Calculated properties

Task: estimate the MS2 result for NiMnTe2O8 [P-3m1] (on the lattice of MnNiSe2O8) (remark: doubtful: the run may have ended in a false, metastable or unconverged electronic or spin state).
Answer: average DOS within approximately ±0.4 eV of the Fermi level 0.632 states/eV per atom, DOS spin polarization near E_F -1.38 % and largest single-site spin moment (m_max) 2.507 μB

Task: estimate the DFT (PBEsol) result for Cu9Ag2AlNi3 [Cm].
Answer: average DOS within approximately ±0.4 eV of the Fermi level 0.525 states/eV per atom, DOS spin polarization near E_F -1.90 % and largest single-site spin moment (m_max) 0.038 μB

Task: estimate the DFT (PBEsol) result for Mn3S2Te [P63mc] (on the lattice of Mg3S2Te).
Answer: average DOS within approximately ±0.4 eV of the Fermi level 0.607 states/eV per atom, DOS spin polarization near E_F -77.51 % and largest single-site spin moment (m_max) 4.199 μB

Task: estimate the DFT (PBEsol) result for Fe2Sn [P-3m1] (no spin).
Answer: average DOS within approximately ±0.4 eV of the Fermi level 1.947 states/eV per atom and energy difference E − E(FM start) 292.0 meV per Fe atom

Task: estimate the MS-B86bl result for Sn2Cu4SeSTe4 [Cm] (on the lattice of Cu4Ge2SeSTe4).
Answer: average DOS within approximately ±0.4 eV of the Fermi level 0.200 states/eV per atom

Q: What does r2SCAN meta-GGA give for PdPt4Fe [P4/mmm] (spins up-up-down)?
A: The average DOS within approximately ±0.4 eV of the Fermi level is 1.117 states/eV per atom, the DOS spin polarization near E_F is -6.72 % and the largest single-site spin moment (m_max) is 3.401 μB.

Task: estimate the rMGGAC result for Sn2MoZrS8 [C2/m] (+2.4% uniaxial strain along [100]).
Answer: average DOS within approximately ±0.4 eV of the Fermi level 0.434 states/eV per atom

Q: What does DFT (PBEsol) give for AuAg3Ti3 [Cmcm] (Cmcm order with 44% unlike pairs)?
A: The average DOS within approximately ±0.4 eV of the Fermi level is 0.636 states/eV per atom, the DOS spin polarization near E_F is 7.69 %, the largest single-site spin moment (m_max) is 0.439 μB and the relative energy vs. the Cmcm ordering with 56% heteroatomic pairs is -5.125 meV per atom.

Task: estimate the HSE06 hybrid DFT result for Mo3ZrSe2Te6 [P3m1].
Answer: average DOS within approximately ±0.4 eV of the Fermi level 0.139 states/eV per atom

Task: estimate the DFT (PBEsol) result for Zn2LaSrSi2 [Pmma].
Answer: average DOS within approximately ±0.4 eV of the Fermi level 0.506 states/eV per atom and energy relative to the P-3m1 ordering 23.11 meV per atom

Task: estimate the HSE06 hybrid DFT result for Ag3CdTi4Zr4 [I4mm] (on the lattice of Zr4Ti4CuAg3).
Answer: average DOS within approximately ±0.4 eV of the Fermi level 0.485 states/eV per atom

Q: What does r2SCAN meta-GGA give for Mn2Ti3GaS8 [R-3m] (remark: not the ground state)?
A: The average DOS within approximately ±0.4 eV of the Fermi level is 0.497 states/eV per atom, the DOS spin polarization near E_F is 53.43 % and the largest single-site spin moment (m_max) is 4.277 μB.

Task: estimate the MS-B86bl result for MoNb2TaS8 [P-6m2] (+4.5% uniaxial strain along [1-100], other dimensions held).
Answer: average DOS within approximately ±0.4 eV of the Fermi level 0.522 states/eV per atom

Task: estimate the r2SCAN+D3(BJ) result for TiSb4 [Ibam].
Answer: average DOS within approximately ±0.4 eV of the Fermi level 0.504 states/eV per atom

Q: What does DFT (PBEsol) give for SrRhAg2F8 [I-4m2] (at 4 GPa)?
A: The average DOS within approximately ±0.4 eV of the Fermi level is 0.404 states/eV per atom, the DOS spin polarization near E_F is 68.02 % and the largest single-site spin moment (m_max) is 0.770 μB.

Task: estimate the DFT (PBEsol) result for FeCo2B [Pnma] (+1% biaxial strain in the (100) plane).
Answer: average DOS within approximately ±0.4 eV of the Fermi level 0.940 states/eV per atom, DOS spin polarization near E_F -51.09 %, largest single-site spin moment (m_max) 2.273 μB, E_strain 1.261 meV per atom and average in-plane stress (tensile positive) 2.245 GPa

Task: estimate the HSE06 hybrid DFT result for Zn2Au2Pb3P4 [P-3m1] (+3.6% shear strain between [11-20] and [0001]).
Answer: average DOS within approximately ±0.4 eV of the Fermi level 0.145 states/eV per atom

Q: What does DFT (PBEsol) give for WAs [Cmcm] (-3% biaxial strain in the (001) plane)?
A: The average DOS within approximately ±0.4 eV of the Fermi level is 0.591 states/eV per atom, the E_strain is 26.05 meV per atom and the average in-plane stress (tensile positive) is -8.543 GPa.

Q: What does DFT (PBEsol) give for CoIr9Ru2 [P4/mmm] (-2.4% biaxial strain in the (001) plane)?
A: The average DOS within approximately ±0.4 eV of the Fermi level is 0.949 states/eV per atom, the DOS spin polarization near E_F is -1.08 %, the E_strain is 36.19 meV per atom and the average in-plane stress (tensile positive) is -18.16 GPa.

Q: What does DFT (PBEsol) give for Ag2AlSbSe4 [Cmme]?
A: The average DOS within approximately ±0.4 eV of the Fermi level is 0.196 states/eV per atom.

Task: estimate the MN15-L result for TiZrSi4 [P-1] (+3% shear strain between [100] and [010]).
Answer: average DOS within approximately ±0.4 eV of the Fermi level 0.276 states/eV per atom

Q: What does MS-B86bl give for SnZn8Sr4GeSi6 [I-42m] (at 7.5 GPa)?
A: The average DOS within approximately ±0.4 eV of the Fermi level is 0.163 states/eV per atom.

Q: What does DFT (PBEsol) give for AuCuAg12 [Cmmm] (+0.5% uniaxial strain along [100])?
A: The average DOS within approximately ±0.4 eV of the Fermi level is 0.264 states/eV per atom.

Q: What does DFT (PBEsol) give for LaFeO3 [R-3c] (spins up-up-down-down)?
A: The average DOS within approximately ±0.4 eV of the Fermi level is 0.639 states/eV per atom and the largest single-site spin moment (m_max) is 2.515 μB.
Measurements on LaFeO3 (orthorhombic perovskite, Pnma) find an ordered moment of 4.6 μB (for Fe).

Task: estimate the r2SCAN meta-GGA result for Cd3Sn2CaO6 [P4mm].
Answer: average DOS within approximately ±0.4 eV of the Fermi level 0.123 states/eV per atom

Task: estimate the OFR2 result for Ti8Fe6IrPt [I4/mmm].
Answer: average DOS within approximately ±0.4 eV of the Fermi level 0.787 states/eV per atom

Task: estimate the r2SCAN meta-GGA result for AlIn3Sb4 [C2/c].
Answer: average DOS within approximately ±0.4 eV of the Fermi level 0.498 states/eV per atom

Q: What does r2SCAN meta-GGA give for Zr6GeSb2 [P-62m] (P-62m order with 50% unlike pairs)?
A: The average DOS within approximately ±0.4 eV of the Fermi level is 0.544 states/eV per atom.

Q: What does r2SCAN-L give for Ag3TeF8 [C222]?
A: The average DOS within approximately ±0.4 eV of the Fermi level is 0.471 states/eV per atom.

Task: estimate the DFT (PBEsol) result for Cd2Au3AsO6 [C2/m] (on the lattice of Ag3Cd2AsO6).
Answer: average DOS within approximately ±0.4 eV of the Fermi level 0.188 states/eV per atom

Task: estimate the rev-vdW-DF2 result for V2ZrSe4Te2 [P3m1] (spins ferromagnetic).
Answer: average DOS within approximately ±0.4 eV of the Fermi level 0.715 states/eV per atom, DOS spin polarization near E_F 49.90 % and largest single-site spin moment (m_max) 1.269 μB

Q: What does DFT-LDA give for Al3Co2Cu [I4/mmm] (+4.5% shear strain between [100] and [001])?
A: The average DOS within approximately ±0.4 eV of the Fermi level is 0.512 states/eV per atom.